DFT results

Calculations on HfZrNi2Au2Al2 in P3m1 (3 + 3 superlattice) with DFT (r2SCAN) yield an average volume per atom of 16.3 Å³ per atom.
With DFT (PBEsol), we obtain for ordered NbCoSi0.5Ge0.5 in Pmc21 (4/4 SL) an average volume per atom of 13.4 Å³ per atom.
Calculations on Hf2ZnN in R-3m with DFT (r2SCAN) yield an average volume per atom of 15.3 Å³ per atom.
With DFT (PBEsol), we obtain for Ag2Sb2TeSe in Pmc21 (1 + 1 superlattice) an average volume per atom of 30.2 Å³ per atom.
With DFT (r2SCAN), we obtain for Hf2Ta2WRu in Pmm2 (2/2 SL) an average volume per atom of 17.8 Å³ per atom.
Calculations on ordered VCuAl0.5In0.5 in P4/nmm (2/2 SL) with DFT (PBEsol) yield an average volume per atom of 14.1 Å³ per atom.
With HSE03, we obtain for MgNbFeCo in P4/nmm (1 + 1 superlattice) an average volume per atom of 13.2 Å³ per atom.
Calculations on Hf6CN in P312 with DFT (r2SCAN) yield an average volume per atom of 17.7 Å³ per atom.
With r²SCAN+D3(BJ), we obtain for NaCaSb in F-43m an average volume per atom of 32.6 Å³ per atom.
With DFT (r2SCAN), we obtain for MnMoIr6 in P-3m1 (2/2 SL) an average volume per atom of 14.3 Å³ per atom.
Calculations on CuBSeS in I212121 (1/1 SL) with DFT-LDA yield an average volume per atom of 14.7 Å³ per atom.
Calculations on NbNi3 in P63/mmc with SevenNet-l3i5 (machine-learned potential) yield an average volume per atom of 12.4 Å³ per atom. In experiments on NbNi3 (Pmmn), the volume is 12.32 Å³/atom (diffraction).
Calculations on IrPtSi2 in Pmc21 (1 + 1 superlattice) with hybrid DFT (HSE06) yield an average volume per atom of 14.5 Å³ per atom.
With DFT (r2SCAN), we obtain for SrCdBiH in P4/nmm an average volume per atom of 24.3 Å³ per atom.
Calculations on ordered Zr0.5Ti0.5Se0.5Te1.5 in Pm with r²SCAN+D3(BJ) yield an average volume per atom of 27.7 Å³ per atom.
With DFT (r2SCAN), we obtain for ZrHf2Se in Cmcm an average volume per atom of 20.2 Å³ per atom.
With DFT (PBEsol), we obtain for MgZrCo2Ni2 in Imm2 (1/1 SL) an average volume per atom of 12.9 Å³ per atom.
Calculations on ordered Mg0.5Zn1.5CoSn0.5Si0.5 in P3m1 (1/1 SL) with DFT (PBEsol) yield an average volume per atom of 14.7 Å³ per atom.
With DFT (r2SCAN), we obtain for TaPd in P4/nmm an average volume per atom of 16.4 Å³ per atom.
With DFT (PBEsol), we obtain for ordered Ba0.5Sr0.5AuP in Pmm2 (2/2 SL) an average volume per atom of 23.7 Å³ per atom.
With TPSS, we obtain for rock salt indium monoarsenide in Fm-3m an average volume per atom of 23.3 Å³ per atom. In the lab, InAs (F-43m) shows a volume of 27.79 Å³/atom (diffraction).
With DFT (PBEsol), we obtain for ordered K0.5Na0.5CuTe0.5Se0.5 in P3m1 (1/1 SL) an average volume per atom of 23.7 Å³ per atom.
With BEEF-vdW, we obtain for Nb3Ti2Mo2 in R-3m an average volume per atom of 17.0 Å³ per atom.
With SevenNet-0 (machine-learned potential), we obtain for dichromium boride in I4/mcm an average volume per atom of 9.4 Å³ per atom. Measurements on it find a volume of 9.67 Å³/atom (diffraction).
With DFT (PBEsol), we obtain for LiTaO2 in P63/mmc an average volume per atom of 9.4 Å³ per atom.
With DFT (PBEsol), we obtain for CuAgIn2Te4 in Pm (2/2 SL) an average volume per atom of 31.4 Å³ per atom.
With MACE-MPA-0 (machine-learned potential), we obtain for ZrHfCrSe in Pmma (2/2 SL) an average volume per atom of 18.3 Å³ per atom.
With DFT (PBEsol), we obtain for Sr2LiCuP2 in Pmm2 (2 + 2 superlattice) an average volume per atom of 20.9 Å³ per atom.
With HSE12s, we obtain for SrPb2 in P-3m1 an average volume per atom of 35.1 Å³ per atom.
With DFT (r2SCAN), we obtain for Cs2PdBiSb in Amm2 (1/1 SL) an average volume per atom of 41.0 Å³ per atom.
With DFT (r2SCAN), we obtain for BaPt2BiSb in P21/m an average volume per atom of 25.3 Å³ per atom.
Calculations on Rh2Ag in P-3m1 with rMS-RPBEl yield an average volume per atom of 14.8 Å³ per atom.